DFT results

strontium plumbate (#12) by DSH -> calculated band-gap energy 3.05 eV [observed: SrPbO3 (Pnma): band gap 1.76 eV (optical)]
Y2H2Te3Se (#6) by HSE06+D3 -> calculated band-gap energy 1.39 eV
Pb5SnS6 (#164), lattice parameters set to Pb5SnSe6 values by optB88-vdW -> calculated band-gap energy 0.58 eV
CaIrAs (P-6m2) by MS2 -> calculated band-gap energy 0.00 eV
Hf2PSe2 (R-3m) by HSE06+D3(BJ) -> calculated band-gap energy 0.00 eV
calcium silicon nitride (#122) by r²SCAN -> calculated band-gap energy 4.48 eV [observed: CaSiN2 (Pbca): optical gap 4.5 eV (at an unstated temperature, by diffuse reflectance)]
MgCd3SeTe3 (#156), uniaxial [11-20] strain of -1.5% by HSEsol -> calculated band-gap energy 1.30 eV
CuNb2Sb3 (#115), uniaxial [001] strain of -0.75% by TM -> calculated band-gap energy 0.00 eV